AlIn5As4Sb2 (space group Pmm2, #25)
functional: r²SCAN
mean atomic volume: 29.6 Å³/atom

ordered Cs0.5Rb1.5PdH4 (space group P-4, #81), external pressure of 4 GPa
functional: PBEsol
mean atomic volume: 17.4 Å³/atom

ordered MoS1.25Se0.5Te0.25 (space group P3m1, #156)
functional: r²SCAN+D3(BJ)
mean atomic volume: 19.3 Å³/atom

Li2SnF6 (space group P321), -1% biaxial strain in the (10-10) plane
functional: r²SCAN
remark: doubtful: the cell may not be fully relaxed
mean atomic volume: 11.1 Å³/atom

HfTaV2O6 (space group R3), at 5 GPa
functional: CHGNet 0.3.0 (machine-learned potential)
mean atomic volume: 11.6 Å³/atom

C40 chromium disilicide, ε_biax = +1.5% in the (0001) plane
functional: HSE06
mean atomic volume: 11.7 Å³/atom
expt.: unstrained CrSi2 (P6422): volume = 12.02 Å³/atom (diffraction)

barium platinum silicide BaPtSi (space group P2_13, #198)
functional: PET-MAD-S 1.6 (machine-learned potential)
mean atomic volume: 24.9 Å³/atom

copper iron aluminum oxide Cu2FeAlO4 (space group P-3m1, #164)
functional: r²SCAN
remark: doubtful: the run may have ended in a false, metastable or unconverged electronic or spin state
mean atomic volume: 10.0 Å³/atom

hcp aluminium (space group P6_3/mmc, #194)
functional: r²SCAN+D3(BJ)
remark: doubtful: the k-mesh, or the interpolation on it, may be too coarse
mean atomic volume: 15.7 Å³/atom
expt.: Al (Fm-3m): volume = 16.60 Å³/atom (diffraction)

CsCl-type lead monoselenide
functional: rSCAN
mean atomic volume: 26.4 Å³/atom
expt.: PbSe (Fm-3m): volume = 28.71 Å³/atom (diffraction)

ordered Ca3Sn0.5Si0.5O (space group P4/mmm, #123), P4/mmm chemical order, 67% hetero-pairs
functional: PBEsol
mean atomic volume: 21.1 Å³/atom

potassium thallium niobium oxide K2TlNbO4 (space group I-42m, #121)
functional: r²SCAN
mean atomic volume: 20.1 Å³/atom

vanadium cobalt nickel silicide V2CoNi2Si4 (space group P3m1, #156)
functional: PET-OMat-S (machine-learned potential)
mean atomic volume: 13.5 Å³/atom

SnSb2Se2Te2 (space group I-4m2, #119)
functional: PET-OMat-S (machine-learned potential)
mean atomic volume: 30.6 Å³/atom

scandium tantalum carbide ScTaC2 (space group Pmmn, #59), uniaxial strain ∥ [100]: -3%
functional: SevenNet-0 (machine-learned potential)
mean atomic volume: 11.8 Å³/atom

anti-CdI2-type dititanium monoxide
functional: LDA
mean atomic volume: 11.6 Å³/atom